Na2PtS2 [C2/m] | r2SCAN | electronic permittivity by r2SCAN: 5.52
rhombohedral Sc2CO [R-3m, #166] | r2SCAN | density: 4.09 g/cm³ | cohesive energy: 6.75 eV/atom | states at Fermi level: 0.02 per eV per atom
RbCdBr3 [I4/mcm] | r²SCAN+rVV10 | formation energy: -1.43 eV per atom [measured: RbCdBr3 (Pnma): formation enthalpy = -727 kJ/mol (by solution calorimetry)]
orthorhombic TmZn2 [Imma, #74] | r2SCAN | mean linear thermal expansion at 300 K in the full quasi-harmonic approximation by r2SCAN: 16.0 10⁻⁶/K | share of the positive part of the expansion at 300 K that modes with a negative Grüneisen parameter cancel, by r2SCAN: 0.0 % | product of Young's modulus and the square of r2SCAN's mean linear expansion at 300 K: 27.3 J/(m³ K²)